When TmMn9Ag2 (space group No. 194) is calculated with GGA-PBE, the volume is 14.2 Å³ per atom.
When MnCuTe2 (space group No. 123) is calculated with PET-OMat-S (machine-learned potential) (remark: without LO-TO splitting), the highest zone-center phonon is 159 cm⁻¹.
We ran GGA-PBEsol on Ga2AlAs3 (space group No. 9) and found that its formation energy is -0.35 eV per atom.
When ordered Sn0.5Ge2.5N4 (space group No. 216) (+1.6% uniaxial strain along [001]) is calculated with GGA-PBE, the energy relative to the unstrained cell is 1.686 meV/atom and the uniaxial stress, positive in tension is 3.358 GPa.
We ran GGA-PBE on CaFe2O4 (space group No. 2) (remark: not the ground state) and found that its magnetic moment is 0.02 μB per atom.
We ran GGA-PBEsol on Ga2ScAlO6 (space group R3) and found that its density is 5.181 g/cm³, its mean distance to the nearest neighbour is 1.922 Å, its lattice constant a is 5.021 Å, its lattice constant c is 13.54 Å and its mean distance from the Sc site to its 6 nearest neighbours is 2.113 Å.
When Pb2SnHf3O9 (space group No. 164) is calculated with r²SCAN+rVV10, the hole mass (harmonic mean over directions) is 0.500 m_e.
We ran GGA-PBE on Al2AsSb (space group R3m) and found that its lowest optical phonon at the zone centre (negative if imaginary) is 59.99 cm⁻¹.
We ran GGA-PBE on cubic Rb2Se and found that its volume is 44.6 Å³ per atom. Experimentally, it has a volume of 42.97 Å³/atom (diffraction).
We ran HSEsol on Ge2ZrHfO6 (space group Pmm2) and found that its calculated smallest direct gap is 2.909 eV.
We ran RPBE on ordered ZnS0.5Se0.5 (space group No. 156) (+0.75% biaxial strain in the (0001) plane) and found that its calculated smallest direct gap is 1.405 eV.
We ran GGA-PBEsol on SrTiO3 (space group No. 74) and found that its calculated smallest direct gap is 1.869 eV. In the lab, SrTiO3 (cubic perovskite) shows a smallest direct gap of 3.75 eV (Γ-Γ).